Crystal	Space group	Case	Functional	Remark	Result	expt.
orthorhombic HfTi₃CN	Amm2	neutral Hf-site vacancy, 24-atom cell	PBEsol	-	mean outward shift of the defect site's first shell of neighbours 0.042 Å; largest shift of a host atom 0.102 Å	-
trigonal ordered CdS₀.₅Se₀.₅(112̄0) surface	P3m1	8.4 Å film	PBEsol	-	surface energy 0.3 J/m2	-
monoclinic Ta₃Ge₂Si₄(001) surface	C2	6.7 Å film	PBE	-	density of states within about 0.2 eV of the Fermi level 0.803 states/eV per atom	-
wurtzite gallium nitride(101̄0) surface	P6₃mc	5.5 Å film	PBEsol	-	ionization potential 5.8 eV	GaN (P63mc): ionisation energy 7.5 eV (p-type; sum of electron affinity and band gap)
beta-beryllium oxide	-	-	PBEsol	-	calculated band gap 7.1 eV	BeO (wurtzite, P63mc): band gap 10.5 eV (approximate value)
tetragonal ordered Zr₀.₇₅Ti₀.₂₅O₂	I4̄2m	-	rigid-ion Morse (force field)	-	volume 11 Å³/atom	-
orthorhombic ordered TiSi₀.₅Sn₀.₅(100) surface	Pmn2₁	5.7 Å film	PBE	-	surface energy 1.4 J/m2	-
rhombohedral ZrVN₂(101̄0) surface	R3̄m	4.5 Å film	r²SCAN	-	surface energy 2.4 J/m2	-
orthorhombic PtNiSi₂(010) surface	Pmc2₁	17.6 Å film	PBE	-	work function 4.7 eV	-
HfZrSi2O8	I-4	neutral Si vacancy (site 1 of 2), 24-atom cell, from the pure elements	SevenNet-l3i5 (machine-learned potential)	-	formation energy 13.7 eV	-
α-vanadium(V) oxide	Pmmn	-	PBEsol	-	volume 13 Å³/atom	volume 12.65 Å³/atom (diffraction)
monoclinic ordered W₀.₅Mo₀.₅O₂	Cm	2D sheet, 1 layer	PBE+D3(BJ)	-	formation energy -1.8 eV/atom	-
NiAs-type CrSb	P63/mmc	(10-10) surface, 13.9 Å film	PBE	doubtful: a reported test of magnetic order or of stability may not show what is said of it	spin polarisation near the Fermi level 40.36 %	-
monoclinic As₂Te₃ (arsenic tritelluride)	C2/m	-	PBE+D3(BJ)	-	volume 27 Å³/atom	volume 28.47 Å³/atom (diffraction)
rock-salt SrTe	Fm-3m	(110) surface, 9.4 Å film	PET-OMAD-S (machine-learned potential)	-	surface energy 0.6 J/m2	-
Si3GeSn2	Cm	-	PBE	-	volume 26 Å³/atom	-
monoclinic ordered Ga₀.₄Al₀.₆Sb	Cm	-	PBE	-	shortest distance between two atoms 2.690 Å	-
WMo3N4	P-3m1	V substituting for W, 1 in 4	r²SCAN	-	lattice constant a 2.843 Å; lattice constant c 11.40 Å; mean distance from the doped site to its 6 nearest neighbours 2.178 Å; change in volume per atom -0.853 %	-
pyrite-type NiS2	Pa-3	(110) surface, 7.8 Å film	PET-OMat-S (machine-learned potential)	-	surface energy 0.5 J/m2	-
trigonal Ta₂W₂CN₃(112̄0) surface	P3m1	5.8 Å film	PBEsol	-	work function 4.6 eV	-
trigonal ordered Ge₀.₈₇₅Sn₀.₁₂₅	P3m1	P on the Ge site (site 6 of 7), 1 in 28	MACE-MPA-0 (machine-learned potential)	-	substitution energy 0.2 eV	-
zinc-blende cadmium sulphide	F4̄3m	-	PBEsol	-	volume 25 Å³/atom	volume 24.81 Å³/atom (diffraction)
KYF4	-	(11-20) film, about 8 Å thick (on the ordered crystal's own axes), with Na for the outermost K	PBE	-	calculated band gap 6.4 eV	-
rhombohedral ordered Ga₀.₅Al₁.₅O₃	R3	Hg on the Ga site, 1 in 4	PBE	-	calculated widest gap near the Fermi level 3.411 eV; calculated gap between filled and empty levels 0.000 eV	Ga0.5Al1.5O3 (alloy, R-3c): band gap 7.88 eV (film, XPS energy-loss onset)